First-principles data

Within HSE06, Zn3SSe2 (No. 119) (+1.6% (001) biaxial strain) is found to have a calculated bandgap energy of 2.58 eV.

Within PET-OMat-S (machine-learned potential), Ti2TaBi (No. 123) is found to have a lowest Γ-point phonon frequency excluding acoustic modes (imaginary reported as negative) of 95.31 1/cm.

Within r²SCAN, ZrPtZnIn (No. 216) is found to have a mean atomic volume of 17.9 Å³ per atom.

NbAu4 (I4/m) (-2.4% uniaxial strain along [001]) was studied in HSE06, where its density of states within about 0.2 eV of the Fermi energy equals 0.684 states/eV per atom, its strain energy equals 3.614 meV/atom and its σ (uniaxial, tension positive) equals -2.342 GPa.

cuprite cuprous oxide (uniaxial strain ε = +1.5% along [110]) was studied in PET-OMat-S (machine-learned potential), where its strain energy equals -0.451 meV/atom and its σ (uniaxial, tension positive) equals -0.204 GPa.

Within AM05+U+SOC, BaMn2Bi2O (No. 123) is found to have a magnetic moment per atom of 0.00 μ_B/atom.

Ag2Tl (No. 8) was studied in PBEsol (remark: without LO-TO splitting), where its highest phonon wavenumber at q = 0 (without LO–TO splitting) equals 160 1/cm.

LaY3 (No. 187) was studied in HSE06, where its C13 equals 17.57 GPa, its C33 equals 70.55 GPa, its C44 equals 22.37 GPa, its polycrystalline Poisson's ratio ν (Hill average) equals 0.246, its isotropic aggregate V_P equals 3.737 km/s and its polycrystalline transverse sound velocity equals 2.170 km/s.

Mg2La2Pd (No. 139) (+3% biaxial strain parallel to (001), zero out-of-plane strain) was studied in r²SCAN (remark: without LO-TO splitting), where its highest phonon wavenumber at q = 0 (without LO–TO splitting) equals 196 1/cm.

NiTi martensite was studied in HSE06 (remark: without LO-TO splitting), where its highest phonon wavenumber at q = 0 (without LO–TO splitting) equals 260 1/cm.

Within SOGGA11, TiCu2 (No. 227) is found to have a heat of formation of -0.03 eV/atom.

Experimentally, MgTi2O5 (Cmcm) has a band gap of 3.4 eV (pseudobrookite). karrooite (magnesium dititanate) (No. 63) was studied in LDA, where its calculated bandgap energy equals 2.84 eV.

MgBi2O6 (P42/mnm) (+1% uniaxial strain along [001]) was studied in N12, where its mean atomic volume equals 12.7 Å³ per atom.

B4PAsSb2 (I-42m) was studied in TM, where its heat of formation equals 0.16 eV/atom.

In experiments on unstrained BP (F-43m), the band gap is 2.0 eV (300 K). Within HSE06, zinc-blende boron phosphide (-3.6% biaxial strain parallel to (111), zero out-of-plane strain) is found to have a calculated bandgap energy of 1.73 eV.

YTlGeBr6 (No. 149) was studied in mBEEF, where its mean atomic volume equals 37.0 Å³ per atom.

Within r²SCAN, CsI2 (No. 12) (-1% (100) biaxial strain) is found to have a strain energy of 0.461 meV/atom and a direction-averaged in-plane stress σ_ip (positive for tension) of -0.142 GPa.

Measurements on TiO2 (C2/m) find a = 12.197, b = 3.754, c = 6.535 Å (on the paper's own axes). Measurements on unstrained TiO2 (TiO2(B), monoclinic, C2/m) find a density of 3.73 g/cm³. Within r²SCAN, bronze-phase titanium dioxide (uniaxial strain ε = +1% along [001]) is found to have a unit cell dimension a of 12.17 angstrom, a b-axis length of 3.725 angstrom, a cell parameter along the c axis of 6.626 angstrom, a mass density of 3.703 g cm⁻³, a ⟨d_NN⟩ of 1.850 angstrom and a shortest center-to-vertex distance in the O coordination polyhedron of 1.767 angstrom.

Within r²SCAN, ScCoIr2B2 (No. 66) (-1% (010) biaxial strain) is found to have a lowest Γ-point phonon frequency excluding acoustic modes (imaginary reported as negative) of -27.02 1/cm.

Within PET-OMAD-S (machine-learned potential), AuAg2Zn (No. 139) is found to have a C44 of 36.93 GPa and a polycrystalline Poisson's ratio ν (Hill average) of 0.412.

LuCuSn (No. 194) was studied in r2SCAN+SOC, where its calculated bandgap energy equals 0.00 eV.

YIn3Cu4O8 (No. 166) was studied in r²SCAN, where its directionally averaged lattice thermal conductivity κ_L at 300 K equals 12.79 W/m-K, its κ_L perpendicular to c at 300 K equals 11.44 W/m-K, its κ_L,c(300 K) equals 15.48 W/m-K and its directionally averaged lattice thermal conductivity at 300 K without isotope scattering equals 12.97 W/m-K.

WPdNi2 (No. 119) was studied in r²SCAN, where its lowest Γ-point phonon frequency excluding acoustic modes (imaginary reported as negative) equals 150.3 1/cm.

Within PET-MAD-S 1.6 (machine-learned potential), Mo6IrAl (No. 200) is found to have a lowest Γ-point phonon frequency excluding acoustic modes (imaginary reported as negative) of 109.6 1/cm.

Ca3CdO4 (No. 47) (-0.5% (001) biaxial strain) was studied in r²SCAN, where its lowest Γ-point phonon frequency excluding acoustic modes (imaginary reported as negative) equals 110.8 1/cm, its ⟨ε_∞⟩ equals 3.928 and its mean long-wavelength refractive index equals 1.982.

Li2CdSnSe4 (No. 121) was studied in LDA, where its ω_max(Γ) of the simulation cell equals 401.9 1/cm.

Within PBEsol, BaSrSnGe (Amm2) is found to have an incompressibility of 35 GPa.

Cs2NaCdF6 (No. 225) (+3.6% biaxial strain parallel to (001), zero out-of-plane strain) was studied in HSE06 (remark: without LO-TO splitting), where its highest phonon wavenumber at q = 0 (without LO–TO splitting) equals 437 1/cm.

Within LDA, CsAgSnCl6 (No. 149) is found to have a C33 of 19.23 GPa, a C44 of 8.65 GPa, a polycrystalline Poisson's ratio ν (Hill average) of 0.411, an isotropic aggregate V_P of 2.676 km/s, a polycrystalline transverse sound velocity of 1.039 km/s and a Debye temperature (elastic) of 110.9 K.

Within r2SCAN+D3(BJ), HfZr2Se3Te3 (No. 156) is found to have a mean atomic volume of 28.0 Å³ per atom.

Within MACE-MPA-0 (machine-learned potential), HfTi3C2As2 (No. 156) is found to have an incompressibility of 169 GPa.

Ag3TaS3Se (No. 160) was studied in PBEsol, where its mean atomic volume equals 26.9 Å³ per atom.